First-principles data

Calculations on CuC4N10H10Br2 [P-1] with HSE06 yield a magnitude of the largest Cu magnetic moment within atomic spheres of 0.65 μB.
With HSE06, we obtain for Ca3FeRhO6 [R-3c] a magnitude of the largest Fe magnetic moment within atomic spheres of 4.00 μB and a magnitude of the largest O magnetic moment within atomic spheres of 0.12 μB.
With HSE06, we obtain for monoclinic KReOBr4 [C2/m] a magnitude of the largest Re magnetic moment within atomic spheres of 0.84 μB.
Calculations on triclinic KHfCl14 [P1] with HSE06 yield a magnitude of the largest Cl magnetic moment within atomic spheres of 0.31 μB.
Calculations on monoclinic NiPdGaF6 [C2/c] with HSE06 yield a magnitude of the largest Ni magnetic moment within atomic spheres of 1.75 μB and a magnitude of the largest Pd magnetic moment within atomic spheres of 0.83 μB.
Calculations on tetragonal BaCuSi2O6 [I4/mmm] with HSE06 yield a magnitude of the largest Cu magnetic moment within atomic spheres of 0.74 μB.
Calculations on cubic GdVF6 [Fm-3m] with HSE06 yield a magnitude of the largest Gd magnetic moment within atomic spheres of 6.85 μB and a magnitude of the largest V magnetic moment within atomic spheres of 1.55 μB.
Calculations on AcFe2PaO8 [I-4m2] with HSE06 yield a magnitude of the largest Fe magnetic moment within atomic spheres of 3.83 μB and a magnitude of the largest O magnetic moment within atomic spheres of 0.14 μB.
Calculations on rhombohedral NaIn2UCl6 [R3] with HSE06 yield a magnitude of the largest U magnetic moment within atomic spheres of 2.71 μB.
Calculations on CaZrV2O7 [C2] with HSE06 yield a magnitude of the largest V magnetic moment within atomic spheres of 0.75 μB.
With HSE06, we obtain for tetragonal Rb4U3NpO12 [I4/mmm] a magnitude of the largest Np magnetic moment within atomic spheres of 1.84 μB and a magnitude of the largest U magnetic moment within atomic spheres of 0.90 μB.
Calculations on cubic CoNiP [F-43m] with HSE06 yield a magnitude of the largest Co magnetic moment within atomic spheres of 1.39 μB.
Calculations on Li3CuNi2O6 [C2/m] with HSE06 yield a magnitude of the largest Cu magnetic moment within atomic spheres of 1.08 μB, a magnitude of the largest Ni magnetic moment within atomic spheres of 0.86 μB and a magnitude of the largest O magnetic moment within atomic spheres of 0.39 μB.
Calculations on tetragonal Ba3PtO5 [P4/mbm] with HSE06 yield a magnitude of the largest Pt magnetic moment within atomic spheres of 0.71 μB and a magnitude of the largest O magnetic moment within atomic spheres of 0.22 μB.
With HSE06, we obtain for orthorhombic V2O3F [Cmcm] a magnitude of the largest V magnetic moment within atomic spheres of 1.50 μB.
With HSE06, we obtain for hexagonal Ba3Ru2TaO9 [P63/mmc] a magnitude of the largest Ru magnetic moment within atomic spheres of 0.82 μB and a magnitude of the largest O magnetic moment within atomic spheres of 0.10 μB.
With HSE06, we obtain for tetragonal Cs2V5O13 [I4mm] a magnitude of the largest V magnetic moment within atomic spheres of 0.64 μB.
Calculations on orthorhombic CoFeTa4O12 [Cmmm] with HSE06 yield a magnitude of the largest Fe magnetic moment within atomic spheres of 3.49 μB and a magnitude of the largest Co magnetic moment within atomic spheres of 2.65 μB.
With HSE06, we obtain for tetragonal LiPbWF8 [I-4] a magnitude of the largest W magnetic moment within atomic spheres of 0.50 μB.
With HSE06, we obtain for tetragonal Ca2CuO2Br2 [I4/mmm] a magnitude of the largest Cu magnetic moment within atomic spheres of 0.67 μB.
Calculations on monoclinic CsBaCr3F12 [C2/c] with HSE06 yield a magnitude of the largest Cr magnetic moment within atomic spheres of 2.39 μB.
Calculations on double perovskite Ca2NiWO6 with HSE06 yield a magnitude of the largest Ni magnetic moment within atomic spheres of 1.72 μB. Experimentally, it has an ordered moment of 1.94 μB (for Ni, 10 K, neutron powder diffraction).
With HSE06, we obtain for orthorhombic U(PO4)F [Pnma] a magnitude of the largest U magnetic moment within atomic spheres of 1.70 μB.
Calculations on tetragonal Mg30SnVO32 [P4/mmm] with HSE06 yield a magnitude of the largest V magnetic moment within atomic spheres of 2.23 μB.